Calculated properties

Q: What does DFT-PBEsol give for Ni2AgSn6 (C2/m) (-0.75% biaxial strain in the (001) plane)?
A: The V/N is 20.8 Å^3/atom.

Task: estimate the TASK result for Zr3Pt2NiSi3 (Imm2).
Answer: electron effective mass 0.97 m_0

Task: estimate the DFT-PBEsol result for D019 Fe3Ga (P63/mmc, no. 194) (-3% equibiaxial strain in (0001)).
Answer: max. atomic spin moment m_s 1.984 μ_B and average in-plane stress (σ_xx + σ_yy)/2 (tensile > 0) -12.20 GPa
Experimentally, unstrained Fe3Ga (Fm-3m) has an ordered moment of 2.5 μB (for Fe).

Task: estimate the DFT-PBEsol result for Ca2Mg2Se5Sn (I4mm, no. 107).
Answer: formation energy from the elements -1.36 eV per atom

Task: estimate the PBEsol+SOC result for FeSe6Zr3 (R-3, no. 148).
Answer: magnetization M 0.29 μ_B/atom

Task: estimate the hybrid DFT (HSE06) result for Cs4Au2AsP (Amm2) (-1.6% uniaxial strain along [100]).
Answer: unit-cell parameter a 6.721 Å, unit cell dimension b 11.07 Å, unit-cell edge length c 7.836 Å, crystal density 5.874 g/cm^3, avg. NN distance r_NN 3.058 Å and minimum first-shell distance around As 2.512 Å

Task: estimate the vdW-DF result for CrTe6V2 (C2/m, no. 12).
Answer: DOS near E_F (about ±0.2 eV) 0.682 states/eV per atom, degree of spin polarisation around E_F 66.73 % and max. atomic spin moment m_s 2.790 μ_B

Task: estimate the r2SCAN0 result for Chevrel-phase Mo3Te4 (+0.8% equibiaxial strain in (11-20)).
Answer: V/N 25.9 Å^3/atom
As measured, unstrained Mo3Te4 (R-3) has a volume of 24.94 Å³/atom (293 K, diffraction).

Q: What does DFT-PBEsol give for Fe2Co2Pd4As3P (Fmm2)?
A: The calculated energy band gap is 0.00 eV.

Q: What does DFT (r2SCAN) give for FeIn5Ni4 (P4/mmm, no. 123)?
A: The formation energy from the elements is -0.04 eV per atom.

Task: estimate the DFT (r2SCAN) result for BiCu6In2Sb (P-6m2, no. 187).
Answer: DOS near E_F (about ±0.2 eV) 0.402 states/eV per atom

Q: What does DFT (r2SCAN) give for NbAu7 (Fm-3m)?
A: The V/N is 17.7 Å^3/atom.

Q: What does DFT (r2SCAN) give for Zr2NbRh2 (Immm)?
A: The bulk modulus K is 167 GPa.

Q: What does MACE-MPA-0+D3(BJ) (machine-learned potential) give for AgO7S2Ta (Cmcm, no. 63)?
A: The formation energy from the elements is -1.70 eV per atom.

Q: What does DFT-PBEsol give for HfZr4Zn (P4/mmm) (+1.5% biaxial strain in the (100) plane)?
A: The calculated energy band gap is 0.00 eV.

Task: estimate the DFT-PBEsol result for Tb2O3 (P-3m1) (+1% biaxial strain in the (0001) plane).
Answer: DOS near E_F (about ±0.2 eV) 2.576 states/eV per atom, degree of spin polarisation around E_F -100 %, max. atomic spin moment m_s 5.811 μ_B, E_strain 2.293 meV/atom and average in-plane stress (σ_xx + σ_yy)/2 (tensile > 0) 2.640 GPa

Task: estimate the HSE06+D3(BJ) result for alpha-Bi2SeO5 (Aem2) (+5.4% shear strain between [001] and [100]).
Answer: calculated lowest direct bandgap 4.162 eV and hole conductivity effective mass (directional harmonic mean) 2.127 m_0

Q: What does PBEsol+DMFT give for Ba2CoAuN2 (Pmmm)?
A: The maximum long-time d-shell magnetic moment in the paramagnetic phase is 1.727 μ_B and the largest instantaneous d-electron local moment is 1.976 μ_B.

Q: What does DFT-PBEsol give for Al4AsGa2P5 (Cm, no. 8) ((001)-plane biaxial strain: +3%, cell clamped out of plane)?
A: The hole conductivity effective mass (directional harmonic mean) is 0.273 m_0, the E_strain is 21.37 meV/atom and the average in-plane stress (σ_xx + σ_yy)/2 (tensile > 0) is 5.231 GPa.

Q: What does SevenNet-l3i5 (machine-learned potential) give for Pb2Y2ZnW2O12 (R-3) (-0.5% biaxial strain in the (0001) plane)?
A: The E_strain is 0.504 meV/atom and the average in-plane stress (σ_xx + σ_yy)/2 (tensile > 0) is -1.230 GPa.

Q: What does hybrid DFT (HSE06) give for AlCuMg2S4 (I-42m, no. 121)?
A: The calculated lowest direct bandgap is 3.516 eV and the hole conductivity effective mass (directional harmonic mean) is 1.408 m_0.

Task: estimate the rVV10 result for C12H12Br2Cl2AgN2 (P-1).
Answer: DOS near E_F (about ±0.4 eV) 0.092 states/eV per atom

Q: What does TASK give for Br4K2Mn (I4/mmm, no. 139) (same cell size and shape as Rb2MnBr4)?
A: The magnetization M is 0.71 μ_B/atom.

Q: What does r2SCAN+D3(BJ) give for C3H12GaN (R3m, no. 160) (under an applied pressure of 6 GPa) (remark: doubtful)?
A: The hole conductivity effective mass (directional harmonic mean) is 1.060 m_0.

Q: What does DFT (r2SCAN) give for Au6NiPd (I4/mmm, no. 139) (+2% equibiaxial strain in (001))?
A: The unit-cell parameter a is 4.182 Å, the unit-cell edge length c is 15.05 Å, the crystal density is 17.00 g/cm^3, the avg. NN distance r_NN is 2.770 Å, the minimum first-shell distance around Au is 2.728 Å and the d_max from Au to its first coordination shell is 2.957 Å.

Task: estimate the PET-MAD-S 1.6 (machine-learned potential) result for Au3Li4Sb (I4/mmm, no. 139).
Answer: V/N 16.3 Å^3/atom

Q: What does DFT (r2SCAN) give for F6K2LaNa (I4/m, no. 87) (-0.75% equibiaxial strain in (001))?
A: The electron effective mass is 0.57 m_0.

Task: estimate the DFT-PBEsol result for V4WC4P (R-3m).
Answer: bulk modulus K 283 GPa

Q: What does DFT (r2SCAN) give for SeZn (R3m, no. 160) (+1.5% equibiaxial strain in (0001))?
A: The electron effective mass is 0.12 m_0.
In the lab, unstrained SeZn (F-43m) shows an electron mass of 0.16 m_e (298 K, density-of-states).

Q: What does DFT (LDA) give for AlOSc3 (Pm-3m, no. 221)?
A: The formation energy from the elements is -1.74 eV per atom.

Task: estimate the BEEF-vdW result for LaRu2In2B (P4/mmm).
Answer: formation energy from the elements -0.33 eV per atom

Q: What does DFT-PBEsol give for CrHf2Si2 (C2/m, no. 12) (ferromagnetic)?
A: The V/N is 15.8 Å^3/atom.